Calculated properties

We ran DFT-r2SCAN on HgSe in P63/mmc and found that its volume is 29.3 A^3/atom. Experiment gives HgSe (F-43m) a volume of 27.98 Å³/atom (diffraction).

When C4H5N3O2 in P1 (at 1 GPa) is calculated with r2SCAN+D3(BJ), the volume is 8.8 A^3/atom. As measured, C4H5N3O2 (P1) at ambient pressure has a volume of 9.69 Å³/atom (105 K, diffraction).

When TiNb2AlC2 in P6_3/mmc is calculated with MS1, the volume is 13.0 A^3/atom.

We ran MACE-MPA-0 (machine-learned potential) on K2TaCl6 in Fm-3m and found that its volume is 29.1 A^3/atom. Experiment gives K2TaCl6 (Fm-3m) a volume of 27.72 Å³/atom (293 K, diffraction).

When AgHgSI in Pmma (under biaxial strain of +0.8% in the (001) plane) is calculated with PET-OMat-S (machine-learned potential), the volume is 31.1 A^3/atom. Experimentally, unstrained AgHgSI (Pmma) has a volume of 29.06 Å³/atom (diffraction).

We ran MACE-MPA-0 (machine-learned potential) on BaNiCu2 in R3m (under biaxial strain of -2% in the (0001) plane) and found that its volume is 21.0 A^3/atom.

We ran r2SCAN+D3(BJ) on C4I2F6Te in C2/c and found that its volume is 21.0 A^3/atom.

We ran DFT-r2SCAN on CdSc2Zr in P4/mmm (under biaxial strain of +0.75% in the (001) plane) and found that its volume is 23.0 A^3/atom.

We ran PET-MAD-S 1.6 (machine-learned potential) on Na2HgSnS2Te2 in Fmm2 (uniaxial strain ∥ [001]: +1.5%) and found that its volume is 32.6 A^3/atom.

We ran SevenNet-0 (machine-learned potential) on TiAlCu3 in R3m (50% unlike-species pairs, R3m ordering) and found that its volume is 13.5 A^3/atom.

When LiAg2F4 in Fd-3m is calculated with SevenNet-l3i5 (machine-learned potential), the volume is 14.6 A^3/atom.

We ran DFT-PBEsol on ordered Hf0.5Zr0.5Cr3N4 in Fmmm (remark: not the ground state) and found that its volume is 9.5 A^3/atom.

We ran DFT-r2SCAN on Ir5CuAl4 in P4/mmm (under biaxial strain of -1% in the (001) plane) and found that its volume is 13.2 A^3/atom.

When CuAgHgSnTe4 in I-4 is calculated with DFT-r2SCAN, the volume is 32.0 A^3/atom.

We ran DFT-PBEsol on Pt2Co4Pd in R3m and found that its volume is 12.7 A^3/atom.

We ran HSE06+D3 on C4H4N6Te5 in P2_1/c and found that its volume is 19.7 A^3/atom.